DFT results

As measured, Si3N4 (P31c) has an optical gap of 5.6 eV (powder, diffuse reflectance edge). DFT-PBEsol gives α-Si3N4 in P31c a calculated largest gap near EF of 4.537 eV and a calculated E_gap (HOMO-LUMO) of 4.537 eV.

DFT-PBEsol gives Ga4Sb3Bi in Pmm2 a Voigt–Reuss–Hill shear modulus of 25.74 GPa, an isotropic Young's modulus in the Voigt–Reuss–Hill (VRH) scheme of 65.73 GPa, a Poisson's ratio (Voigt–Reuss–Hill average) of 0.277, an isotropic aggregate VP of 3.716 km s⁻¹, a polycrystalline shear wave velocity of 2.065 km s⁻¹ and an elastic Debye temperature θD of 222.0 K.

PET-OMAD-S (machine-learned potential) predicts that a P-for-S substitution (P(S)) in Hg4STe3 in I-42m, tetragonal (on 1 of 4 sublattice sites) has a substitution energy of 0.85 eV.

DFT-PBEsol gives a neutral Sn-on-Pb antisite defect (Sn(Pb)) in SnPbTe2 in P-1, triclinic (supercell of 32 atoms) a calculated largest gap near EF of 0.336 eV and a calculated E_gap (HOMO-LUMO) of 0.336 eV.